SevenNet-l3i5 (machine-learned potential) predicts that Na3As-type sodium antimonide ((11-20) biaxial strain, ε = -1.2%) has a volume per atom of 29.4 A^3/atom. In experiments on unstrained Na3Sb (P63/mmc), the volume is 29.48 Å³/atom (diffraction).
DFT (LDA) predicts that SiSn (Cm) has a volume per atom of 25.6 A^3/atom.
MACE-MPA-0+D3(BJ) (machine-learned potential) predicts that InGa5Se4S2 (Cm) ((100) biaxial strain, ε = +2.4%) has a volume per atom of 25.0 A^3/atom.
rev-vdW-DF2 gives InGa2P2As (P3m1) (pressurized to 6 GPa) a volume per atom of 21.8 A^3/atom.
MACE-MPA-0 (machine-learned potential) gives Fe2CoAl (P4/mmm) (remark: doubtful: it relaxed to a cell whose proportions differ from the given one's by over 8%) a volume per atom of 11.9 A^3/atom.
DFT (LDA) predicts that SnMoS4 (P-6m2) (uniaxial [0001] strain of +1.5%) has a volume per atom of 19.0 A^3/atom.
DFT (PBEsol) predicts that ZnCr2O2Se2 (Cm) (↑↓↑↓ spin stacking of (010) planes) has a volume per atom of 15.4 A^3/atom.
DFT (PBEsol) gives Pt2Ni2SiGe3 (Pm) (uniaxial [001] strain of +0.5%) a volume per atom of 14.4 A^3/atom.
DFT (r2SCAN) gives Ag3SnP7 (P21/m) a volume per atom of 20.0 A^3/atom. In experiments on it, the volume is 19.82 Å³/atom (diffraction).
DFT (PBEsol) predicts that Cu2TlSe2 (I4/mmm) (uniaxial [100] strain of +1.5%) has a volume per atom of 20.3 A^3/atom.
DFT (LDA) gives LaLuO3 (P3m1) (-0.8% biaxial strain in the (0001) plane) a volume per atom of 13.8 A^3/atom.
DFT (PBEsol) predicts that LaGa2 (P6/mmm) has a volume per atom of 23.1 A^3/atom. In the lab, it shows a volume of 23.71 Å³/atom (diffraction).
rSCAN gives cubic strontium titanate (Pm-3m) (uniaxial [110] strain of -1%) a volume per atom of 11.9 A^3/atom. Experimentally, unstrained SrTiO3 (Pm-3m) has a volume of 11.91 Å³/atom (diffraction).
DFT (PBEsol) predicts that Fe5CoPtNi (P4/mmm) has a volume per atom of 11.7 A^3/atom.
DFT (PBE) gives Ga3In2P5 (R3m) a volume per atom of 23.1 A^3/atom.
PET-OMat-S (machine-learned potential) gives GaCN2 (P63/mmc) a volume per atom of 11.9 A^3/atom.